Computed values

compound	space group	system	lab value	method	calculated energy band gap [eV]
SnSi3O8	P3	-	-	r2SCAN meta-GGA	4.1
HfWN2	P-6m2	+2% equibiaxial strain in (10-10)	-	DFT (PBE)	0.0
Ga3AlAs3Sb	Cm	+1.8% [010]/[100] shear strain	-	PBEsol+D3	0.4
NaCaSb	P4/nmm	-	-	DFT (PBEsol)	0.9
HgSnS3	R-3	-	-	HSE03	1.2
CoB	Pnma	10 GPa	CoB (Pnma) at ambient pressure: band gap = 0 eV (a metal, no gap)	DFT (PBE)	0.0
HfZrN2	P4/mmm	[100] axis strained uniaxially by -2%	-	rev-vdW-DF2	0.0
IrNi3Si4	Pm	-	-	DFT-LDA	0.0
InOCl	-	2D sheet	-	HSE06 hybrid DFT	4.3
Ge3Si3N8	Imm2	-	-	HSE06@PBE	3.5
YAl2	Fd-3m	+0.5% biaxial strain in the (001) plane	unstrained YAl2 (Fd-3m): band gap = 0 eV (a metal, no gap)	r2SCAN meta-GGA	0.0
sinoite (Si2N2O)	-	[001] axis strained uniaxially by -1%	-	GW (G₀W₀@PBE)	7.2
ZrWN	Cm	-	-	DFT-LDA	0.0
Al2AsSb	R3m	-	-	HSE06 hybrid DFT	1.2
GeSiO4	I-4	-3% uniaxial strain along [100], other dimensions held	-	PBE0@PBE	7.3
KNa4AgSb2	R-3m	-	-	DFT (PBEsol)	0.6